First-principles data

We ran r2SCAN on Cu<sub>2</sub>ZnSiSeS<sub>3</sub> [Cm, no. 8] and found that its volume per atom is 19 A^3/atom. We ran r2SCAN on MnAlB [C2/m, no. 12] and found that its volume per atom is 10 A^3/atom. We ran r2SCAN on CrTi2O5 [C2/c] and found that its volume per atom is 10 A^3/atom. When it is measured, the volume is 10.37 Å³/atom (diffraction). When La<sub>3</sub>Re<sub>2</sub>O<sub>10</sub> [C2/m, no. 12] is calculated with r2SCAN, the volume per atom is 13 A^3/atom. Experiment gives it a volume of 13.31 Å³/atom (diffraction). When PtC<sub>8</sub>S<sub>4</sub>F<sub>12</sub> [P2<sub>1</sub>/c, no. 14] is calculated with r²SCAN+D4, the volume per atom is 14 A^3/atom. Experimentally, PtC8S4F12 (P21/c) has a volume of 14.85 Å³/atom (150 K, diffraction). We ran r2SCAN on Na<sub>2</sub>Mo<sub>2</sub>O<sub>7</sub> [Cmce, no. 64] and found that its volume per atom is 14 A^3/atom. We ran HSE06 on CaTa2O6 [Pbcn] and found that its volume per atom is 13 A^3/atom. Measurements on CaTa2O6 (Pnma) find a volume of 12.41 Å³/atom (diffraction). When CeAlSi<sub>2</sub> [P-3m1, no. 164] is calculated with r2SCAN, the volume per atom is 21 A^3/atom. When Li<sub>2</sub>MnGeO<sub>4</sub> [Pmn2<sub>1</sub>, no. 31] is calculated with r²SCAN+U, the volume per atom is 11 A^3/atom. We ran r2SCAN on ordered ZnSe<sub>0.5</sub>S<sub>0.5</sub> [P-4m2, no. 115] and found that its volume per atom is 21 A^3/atom. When Sr3Au8 [Immm] is calculated with r2SCAN, the volume per atom is 24 A^3/atom. When defect chalcopyrite HgGa<sub>2</sub>Se<sub>4</sub> [I-4, no. 82] is calculated with r2SCAN, the volume per atom is 26 A^3/atom. When Gd2Ni2Al [Immm] is calculated with r2SCAN, the volume per atom is 19 A^3/atom. We ran r²SCAN+U on Ba2V3O8(OH) [P21/m] and found that its volume per atom is 14 A^3/atom. As measured, it has a volume of 13.62 Å³/atom (293 K, diffraction). We ran r2SCAN on Ni<sub>3</sub>Ir<sub>2</sub> [R-3m, no. 166] and found that its volume per atom is 12 A^3/atom. We ran r²SCAN+rVV10 on Cu<sub>2</sub>ZnSiTeS<sub>3</sub> [Cm, no. 8] and found that its volume per atom is 20 A^3/atom. When In<sub>2</sub>MoO<sub>4</sub>(TeO<sub>3</sub>)<sub>2</sub> [P2<sub>1</sub>/c, no. 14] is calculated with r2SCAN, the volume per atom is 14 A^3/atom. As measured, it has a volume of 13.66 Å³/atom (293 K, diffraction). We ran r2SCAN on Ti<sub>6</sub>Ge<sub>5</sub> [Ibam, no. 72] and found that its volume per atom is 16 A^3/atom. As measured, it has a volume of 16.00 Å³/atom (diffraction). When FeRhS<sub>4</sub> [P2<sub>1</sub>/c, no. 14] is calculated with r2SCAN, the volume per atom is 14 A^3/atom. When CaGe<sub>3</sub> [I4/mmm, no. 139] is calculated with r2SCAN, the volume per atom is 21 A^3/atom. We ran r2SCAN on AgCuHgSiS<sub>4</sub> [I-4, no. 82] and found that its volume per atom is 21 A^3/atom. When GaV<sub>2</sub>O<sub>5</sub> [P-1, no. 2] is calculated with r²SCAN+U, the volume per atom is 10 A^3/atom. We ran r²SCAN+rVV10 on CdAl<sub>4</sub>Sb<sub>4</sub>S [I-4, no. 82] and found that its volume per atom is 28 A^3/atom. When RbSrCl3 [R-3] is calculated with r2SCAN, the volume per atom is 36 A^3/atom. We ran r2SCAN on Sc3HgN [Pm-3m] and found that its volume per atom is 17 A^3/atom. We ran r2SCAN on MnFeAl4 [P4/mmm] (no spin) and found that its volume per atom is 13 A^3/atom. We ran r2SCAN on HgTeO3 [P-1] and found that its volume per atom is 16 A^3/atom. When ZnMoN<sub>2</sub> [P6<sub>3</sub>mc, no. 186] is calculated with r²SCANh, the volume per atom is 10 A^3/atom. When Ag<sub>2</sub>PdO<sub>2</sub> [Immm, no. 71] is calculated with r²SCAN+rVV10, the volume per atom is 13 A^3/atom. In experiments on it, the volume is 13.56 Å³/atom (diffraction). We ran r²SCAN+U on VSbO<sub>5</sub> [C2/c, no. 15] and found that its volume per atom is 14 A^3/atom. When Ba<sub>5</sub>Bi<sub>2</sub>Te<sub>2</sub>S<sub>6</sub> [P-3m1, no. 164] is calculated with r²SCAN+rVV10, the volume per atom is 32 A^3/atom. When Ba6PuO8 [Fm-3m] is calculated with r2SCAN, the volume per atom is 22 A^3/atom.